First-principles data

Crystal	Space group	Case	lab value	Functional	Remark	Result
Ti6GaSn2	P-62m	-	-	r2SCAN+SOC	-	volume 18.1 Å³/atom
orthorhombic Nb3VC2N2	#25	-	-	HSE06	doubtful: it includes the strain energy of another functional's geometry	formation energy -0.83 eV/atom
monoclinic MgCu2SiS2Se2	#5	-	-	PBEsol	-	elastic Debye temperature 312.5 K
cubic Li2O	#225	+4.5% shear strain between [001] and [110]	unstrained Li2O (antifluorite, Fm-3m): highest zone-centre phonon 520 cm⁻¹ (powder, Raman spectroscopy)	r²SCAN	without LO-TO splitting	highest zone-center phonon frequency 553 cm-1
monoclinic Ba2Nb2O7	#12	at 4 GPa	-	SevenNet-l3i5 (machine-learned potential)	without LO-TO splitting	highest zone-center phonon frequency 860 cm-1
trigonal CdBe7S5Se3	#156	+1.5% biaxial strain in the (0001) plane	-	PBEsol	-	static dielectric constant 8.2
zinc-blende ZnTe	-	-1% biaxial strain in the (001) plane	-	PBEsol	-	energy relative to the unstrained cell 1.188 meV/atom; mean in-plane stress, positive in tension -0.690 GPa
Y3NiGa3Si2	P-62m	-	-	PBEsol	-	density of states within about 0.2 eV of the Fermi level 0.457 states/eV per atom; shear modulus (Hill average) 57.28 GPa; Young's modulus (Hill average) 143.2 GPa; elastic constant C11 143.5 GPa; elastic constant C12 71.18 GPa; elastic constant C13 61.94 GPa
orthorhombic ordered Mg0.5Cd0.5B2	#47	-	-	BEEF-vdW	-	density of states within about 0.4 eV of the Fermi level 0.215 states/eV per atom; energy of mixing from MgB2 and CdB2 in the P6/mmm structure 23.43 meV/atom
Hf2ZrTiN4	P-6m2	-	-	PBEsol	-	elastic constant C33 579.9 GPa; elastic constant C44 116.6 GPa; Poisson's ratio (Hill average) 0.255; longitudinal speed of sound in a polycrystal 6.844 km/s; transverse speed of sound in a polycrystal 3.927 km/s; elastic Debye temperature 583.7 K
InGaB3N5	Cm	-	-	r2SCAN+SOC	doubtful	mean electron effective mass 0.55 m_e
TaNbAu10	C2/m	-	-	r2SCAN+D3(BJ)-ATM	-	formation energy 0.05 eV/atom
monoclinic KSnFI2	#11	+1.5% biaxial strain in the (001) plane	-	Hartree-Fock	-	calculated band gap 8.61 eV
orthorhombic ordered Ba0.5Sr0.5RhCoAs2	#21	-	-	HSE06	-	volume 19.4 Å³/atom
Zn5Cu4	I4/mmm	-	-	HSE06	-	volume 13.2 Å³/atom
rhombohedral YBiO3	#148	-	-	r²SCAN	without LO-TO splitting	highest zone-center phonon frequency 568 cm-1
orthorhombic Mg3MoW2Rh6	#65	-	-	PBEsol	-	volume 14.6 Å³/atom
orthorhombic MgAu2SiSe4	#31	-	-	r²SCAN	-	calculated smallest direct gap 1.674 eV
SiSn	P3m1	-	-	PBEsol	-	density of states within about 0.2 eV of the Fermi level 0.200 states/eV per atom; Drude plasma energy (mean over directions) 2.168 eV; Drude plasma energy (in the basal plane) 2.547 eV; Drude plasma energy (along c) 1.062 eV; resistivity times mean free path, ρλ (mean over directions) 53.16 10⁻¹⁶ Ω m²; resistivity times mean free path, ρλ (in the basal plane) 40.04 10⁻¹⁶ Ω m²
cubic RbBaSb	#216	-	-	LDA	-	volume 45.4 Å³/atom
tetragonal CsZn4BiAs2	#123	-2% uniaxial strain along [001]	-	PBEsol	-	volume 24.2 Å³/atom
tetragonal MnPt8	#139	+6.75% shear strain between [100] and [001]	-	HSE06	-	net magnetic moment 0.79 μB/atom
tetragonal ordered Cs0.5Na0.5MgSb	#99	-	-	HSE06	-	calculated band gap 1.39 eV
trigonal CdAl2SnO6	#164	-	-	rVV10	-	bulk modulus 98 GPa